| crystal | symmetry | case | measured | functional | remark | result |
|---|---|---|---|---|---|---|
| Ni<sub>6</sub>HfGe<sub>4</sub> | P-6m2 | neutral Ni-site vacancy (V<sub>Ni</sub>) (11-fold site), pure-element reservoirs, 33-atom supercell | - | vdW-DF-cx | doubtful: it includes the strain energy of another functional's geometry | E<sub>form</sub> 1.15 eV |
| ZrPtSe<sub>2</sub>Te<sub>2</sub> | Cm | atomically thin sheet, number of layers: 2 | - | rev-vdW-DF2 | doubtful | work function 5.04 eV |
| Cs<sub>2</sub>SeS<sub>2</sub> | Cmc2<sub>1</sub> | - | - | HSE06 hybrid DFT | - | calculated max. energy gap near E<sub>F</sub> 2.192 eV; calculated energy gap between occupied and unoccupied states 2.192 eV |
| Sc3GaO | Pm-3m | neutral Ga-on-Sc antisite, 40-atom cell, from the pure elements | - | HSE06 hybrid DFT | doubtful: it includes the strain energy of another functional's geometry | E<sub>form</sub> 1.83 eV |
| BaZn<sub>2</sub>GeSi | I4mm | La substitutional on Ba (La<sub>Ba</sub>), 1/5 substitution | - | SG4 | - | DOS within ~0.4 eV of E<sub>F</sub> 0.271 states/eV per atom |
| Ba2MgO3 | C2/c | (001) surface, 12.5 Å film | - | r2SCAN meta-GGA | - | calculated energy gap 3.20 eV |
| NaSr<sub>2</sub>Ta<sub>3</sub>O<sub>9</sub> | P-3m1 | neutral O-site vacancy (V<sub>O</sub>) (5-fold site), supercell size: 30 atoms | - | DFT (PBEsol) | - | DOS within ~0.4 eV of E<sub>F</sub> 0.262 states/eV per atom |
| LiCdBO3 | P-1 | (001) surface, 11.0 Å film | - | DFT (PBEsol) | - | E<sub>vac</sub> − E<sub>CBM</sub> 3.32 eV |
| Fr2KNiF6 | I4/mmm | neutral Ni interstitial, 30-atom cell | - | r2SCAN meta-GGA | doubtful: the moment doesn't fit the electron count, so bands are partly filled on this k-mesh | net spin magnetization integrated over the cell 6.755 μB; largest atomic spin magnetic moment 1.756 μB |
| Hf<sub>6</sub>Fe<sub>2</sub>CoN<sub>6</sub> | Fmmm | - | - | r2SCAN meta-GGA | - | DOS within ~0.4 eV of E<sub>F</sub> 0.332 states/eV per atom; spin polarization near E<sub>F</sub> -19.88 %; largest atomic spin magnetic moment 1.609 μB; mixing energy relative to Hf<sub>2</sub>CoN<sub>2</sub> and Hf<sub>2</sub>FeN<sub>2</sub> in the I4/mmm structure 4.052 meV atom⁻¹ |
| ZrAu2Ga | Fm-3m | (110) surface, 9.3 Å film | - | DFT (PBEsol) | - | surface energy σ 1.21 J/m2 |
| Rb<sub>2</sub>NiCl<sub>5</sub> (100) surface | I4mm | 14.1-Å-thick slab | - | HSE06 hybrid DFT | - | calculated energy gap 1.78 eV |
| Tl<sub>3</sub>SeF | P2<sub>1</sub>/m | - | - | r2SCAN meta-GGA | - | electron effective mass m* 0.28 m0 |
| Ni<sub>4</sub>Ag<sub>3</sub>In<sub>3</sub> | P-3m1 | Pb substitutional on In (Pb<sub>In</sub>) (11-fold site), 1/9 substitution | - | HSE06 hybrid DFT | - | DOS within ~0.4 eV of E<sub>F</sub> 0.381 states/eV per atom |
| InAl<sub>5</sub>N<sub>3</sub>As<sub>3</sub> | Cm | Sb substitutional on As (Sb<sub>As</sub>) (site 2 of 3), 16.7% Sb-doped | - | DFT-LDA | - | calculated energy gap between occupied and unoccupied states 0.000 eV |
| MgLa9Sn2 | P4/mmm | neutral La vacancy (site 4 of 4), 24-atom cell, from the pure elements | - | SevenNet-0 (machine-learned potential) | - | E<sub>form</sub> 0.56 eV |
| Sr<sub>2</sub>Cu (010) surface | Pnma | 4.3-Å-thick slab | - | r2SCAN meta-GGA | - | mean NN distance 2.781 Å; extent of the slab's atomic coordinates along the surface normal 2.745 Å; minimum interatomic distance 2.354 Å |
| RhNi<sub>2</sub>Te<sub>6</sub> (11-20) surface | P-31m | 10.1-Å-thick slab | - | r2SCAN meta-GGA | - | surface energy σ 0.59 J/m2 |
| Sc7In | Fm-3m | - | - | HSE06 hybrid DFT | - | DOS within ~0.4 eV of E<sub>F</sub> 0.939 states/eV per atom |
| Bi<sub>2</sub>O<sub>2</sub>Se | I4/mmm | Ru substitutional on Bi (Ru<sub>Bi</sub>), 3.85% Ru-doped | - | r2SCAN meta-GGA | - | lattice parameter a 3.886 Å; length of lattice vector c 12.30 Å; average of the 4 shortest interatomic distances from the doping site 2.326 Å; relative variation of the volume per atom -0.203 % |
| La2Sb | P4/nmm | - | La2Sb (I4/mmm): formation enthalpy = -293.8 kJ/mol (300 K, direct-reaction isoperibol calorimetry) | r2SCAN+SOC | doubtful: it includes the strain energy of another functional's geometry | E<sub>form</sub> -1.04 eV atom⁻¹ |
| Ca<sub>2</sub>LaAg<sub>2</sub>Ge<sub>2</sub> | R-3m | - | - | DFT (PBEsol) | - | E<sub>form</sub> -0.52 eV atom⁻¹ |
| Au3Ag8 | C2/m | (100) surface, 13.1 Å film | - | AM05 | doubtful: it includes the strain energy of another functional's geometry | surface energy σ 1.34 J/m2 |
| Ca<sub>2</sub>Pt<sub>3</sub>NiSi<sub>4</sub> | P-4m2 | neutral Si self-interstitial (Si<sub>i</sub>), supercell size: 30 atoms | - | DFT (PBEsol) | - | DOS within ~0.4 eV of E<sub>F</sub> 0.404 states/eV per atom |
| Ca<sub>5</sub>Ag<sub>2</sub>Cd | Fmmm | Mg substitutional on Ag (Mg<sub>Ag</sub>), 1/8 substitution | - | optB88-vdW | doubtful: it includes the strain energy of another functional's geometry | energy of substitution 0.99 eV |
| RbPbSbCl<sub>6</sub> | P312 | neutral O at an interstitial site (O<sub>i</sub>), supercell size: 27 atoms | - | HSE06 hybrid DFT | - | calculated max. energy gap near E<sub>F</sub> 3.830 eV; calculated energy gap between occupied and unoccupied states 3.830 eV |
| Ti<sub>2</sub>RuNiGe<sub>2</sub> | Pmn2<sub>1</sub> | In substitutional on Ge (In<sub>Ge</sub>) (next to 1 Ni, 3 Ru and 5 Ti), 1/8 substitution | - | r2SCAN meta-GGA | - | DOS within ~0.4 eV of E<sub>F</sub> 0.652 states/eV per atom |
| Nb4GaTe6Se2 | Imm2 | - | - | DFT (PBEsol) | - | DOS within ~0.4 eV of E<sub>F</sub> 0.513 states/eV per atom |
| Ga<sub>4</sub>AlP<sub>3</sub>Sb<sub>2</sub> | Cm | Pb substitutional on Ga (Pb<sub>Ga</sub>) (site 2 of 4), 1/12 substitution | - | PET-MAD-S 1.6 (machine-learned potential) | - | energy of substitution 1.60 eV |
| Ni<sub>9</sub>In<sub>2</sub>Sb | P4/mmm | neutral antisite In on the Ni sublattice (In<sub>Ni</sub>) (site 4 of 4), supercell size: 48 atoms | - | r2SCAN meta-GGA | - | average outward displacement of the defect's nearest neighbors 0.082 Å; largest displacement of a host atom 0.204 Å |
| Al<sub>8</sub>P<sub>7</sub>As | Amm2 | neutral P-site vacancy (V<sub>P</sub>) (site 2 of 5), pure-element reservoirs, 32-atom supercell | - | r2SCAN+D3(BJ) | - | E<sub>form</sub> 4.75 eV |
| Ni<sub>2</sub>As (111) surface | Fm-3m | 12.5-Å-thick slab | - | DFT (PBEsol) | - | DOS within ~0.2 eV of E<sub>F</sub> 0.921 states/eV per atom |